compound & space group & system & functional & remark & result & expt. \\
\hline
Ag$_{2}$HgSe$_{2}$ & P$\bar{1}$ & - & DFT-HSE06 & - & calculated widest gap in the density of states around E$_{F}$ 1.478 eV; calculated highest occupied to lowest unoccupied eigenvalue gap 1.478 eV & - \\
AsKSe$_{2}$ & Cc & I$_\text{Se}$ (site 2 of 4), 1 in 16 & AM05 & - & calculated widest gap in the density of states around E$_{F}$ 0.443 eV; calculated highest occupied to lowest unoccupied eigenvalue gap 0.246 eV & - \\
O$_{3}$PbZr & Imma & Cu$_\text{Pb}$, 1 in 8 & BEEF-vdW & doubtful: the moment doesn't fit the electron count, so bands are partly filled on this k-mesh & calculated widest gap in the density of states around E$_{F}$ 2.345 eV; calculated highest occupied to lowest unoccupied eigenvalue gap 0.000 eV & - \\
AgBaFTe & P4/nmm & Zn$_\text{Ag}$, 1 in 8 & DFT-PBEsol & - & calculated widest gap in the density of states around E$_{F}$ 1.321 eV; calculated highest occupied to lowest unoccupied eigenvalue gap 0.000 eV & - \\
InMgS$_{4}$Sc & Imma & Se$_\text{S}$ (next to 1 In, 2 Mg and 1 Sc), 1 in 16 & evGW0@PBEsol & - & calculated widest gap in the density of states around E$_{F}$ 1.966 eV; calculated highest occupied to lowest unoccupied eigenvalue gap 1.966 eV & - \\
Cs3KAu2P2 & Pm & - & r²SCAN0 & - & calculated widest gap in the density of states around E$_{F}$ 2.155 eV; calculated highest occupied to lowest unoccupied eigenvalue gap 2.155 eV & - \\
H$_{5}$MgRb$_{3}$ & I4/mcm & Na$_\text{Rb}$ (8-fold site), 1 in 12 & DFT-HSE06 & - & calculated widest gap in the density of states around E$_{F}$ 3.994 eV; calculated highest occupied to lowest unoccupied eigenvalue gap 3.994 eV & - \\
GeO$_{4}$Ti & Pmmm & - & HISS & - & calculated widest gap in the density of states around E$_{F}$ 4.106 eV; calculated highest occupied to lowest unoccupied eigenvalue gap 4.106 eV & - \\
CaFeLaO$_{6}$Sn & Pc & N$_\text{O}$ (site 6 of 6), 1 in 24 & r²SCAN+rVV10 & not the ground state & calculated widest gap in the density of states around E$_{F}$ 0.957 eV; calculated highest occupied to lowest unoccupied eigenvalue gap 0.957 eV & - \\
CaSc4NiO8 & R3m & Cl substituting for O (next to 1 Ni and 3 Sc), 1 in 16 & DFT-HSE06 & - & calculated widest gap in the density of states around E$_{F}$ 2.673 eV; calculated highest occupied to lowest unoccupied eigenvalue gap 2.673 eV; total spin magnetic moment of the cell 3 μB; largest local magnetic moment (spin contribution) 1.737 μB & - \\
CoO$_{4}$V & C2/m & Ti$_\text{V}$, 1 in 6 & DFT-r2SCAN & - & calculated widest gap in the density of states around E$_{F}$ 0.542 eV; calculated highest occupied to lowest unoccupied eigenvalue gap 0.220 eV & - \\
Sc2In3GaN6 & Pm & neutral N vacancy (next to 5 In and 1 Sc), 24-atom cell & r²SCAN+D3(BJ)-ATM & - & calculated widest gap in the density of states around E$_{F}$ 0.241 eV; calculated highest occupied to lowest unoccupied eigenvalue gap 0.000 eV & - \\
chalcopyrite CdSnP2 & I-42d & Lu substituting for Sn, 1 in 8 & DFT-PBEsol & - & calculated widest gap in the density of states around E$_{F}$ 0.597 eV; calculated highest occupied to lowest unoccupied eigenvalue gap 0.000 eV & undoped CdSnP2 (I-42d): band gap 1.2 eV \\
Ba$_{2}$HO$_{6}$Os & Cm & V$_\text{O}^{0}$ (site 4 of 5), 30-atom cell & r²SCAN+rVV10 & not the ground state & calculated widest gap in the density of states around E$_{F}$ 0.802 eV; calculated highest occupied to lowest unoccupied eigenvalue gap 0.163 eV & - \\
As$_{7}$Ga$_{4}$In$_{3}$ & R3 & In$_\text{i}^{0}$, 28-atom cell & DFT (LDA) & - & calculated widest gap in the density of states around E$_{F}$ 0.419 eV; calculated highest occupied to lowest unoccupied eigenvalue gap 0.000 eV & - \\
GeSi$_{3}$ & P3m1 & - & DFT-PBEsol & - & calculated widest gap in the density of states around E$_{F}$ 0.237 eV; calculated highest occupied to lowest unoccupied eigenvalue gap 0.237 eV & - \\
Ag2ZnSnS4 & I-42m & Fe substituting for Sn, 1 in 4 & DFT-HSE06 & - & calculated widest gap in the density of states around E$_{F}$ 1.224 eV; calculated highest occupied to lowest unoccupied eigenvalue gap 0.000 eV; total spin magnetic moment of the cell 4 μB; largest local magnetic moment (spin contribution) 3.795 μB & - \\
α-CdP$_{2}$ & - & Al$_\text{Cd}$, 1 in 8 & r²SCAN+D4 & - & calculated widest gap in the density of states around E$_{F}$ 1.379 eV; calculated highest occupied to lowest unoccupied eigenvalue gap 0.000 eV & undoped CdP2 (phase not stated): band gap 2.02 eV \\
Mg$_{3}$O$_{7}$Zn$_{4}$ & C2 & O$_\text{i}^{0}$, 28-atom cell & DSH & - & calculated widest gap in the density of states around E$_{F}$ 5.255 eV; calculated highest occupied to lowest unoccupied eigenvalue gap 5.255 eV & - \\
Cu2HfSe3 & P-1 & - & MS-B86bl & - & calculated widest gap in the density of states around E$_{F}$ 0.611 eV; calculated highest occupied to lowest unoccupied eigenvalue gap 0.611 eV & - \\
O$_{4}$SbV & I4$_{1}$md & v$_\text{O}^{0}$ (next to 1 Sb and 2 V), 24-atom cell & PBE0 & - & calculated widest gap in the density of states around E$_{F}$ 2.729 eV; calculated highest occupied to lowest unoccupied eigenvalue gap 2.729 eV; total spin magnetic moment of the cell 8 μB; largest local magnetic moment (spin contribution) 1.646 μB & - \\
Cu2InGaO4 & Imm2 & S substituting for O (site 4 of 4), 1 in 16 & evGW0@PBEsol & - & calculated widest gap in the density of states around E$_{F}$ 1.822 eV; calculated highest occupied to lowest unoccupied eigenvalue gap 1.822 eV & - \\
AgGaGeSe$_{4}$ & I$\bar{4}$ & Ni$_\text{Ga}$, 1 in 5 & DFT-HSE06 & - & calculated widest gap in the density of states around E$_{F}$ 0.941 eV; calculated highest occupied to lowest unoccupied eigenvalue gap 0.941 eV; total spin magnetic moment of the cell 3 μB; largest local magnetic moment (spin contribution) 1.564 μB & undoped Ag0.5Ga0.5Ge0.5Se2 (alloy, I-42d): band gap 1.85 eV (optical absorption) \\
Cd$_{3}$KLiO$_{4}$ & Cm & N$_\text{O}$ (site 1 of 4), 1 in 12 & DD-RSH-CAM & - & calculated widest gap in the density of states around E$_{F}$ 2.633 eV; calculated highest occupied to lowest unoccupied eigenvalue gap 2.633 eV; total spin magnetic moment of the cell 1 μB; largest local magnetic moment (spin contribution) 0.802 μB & - \\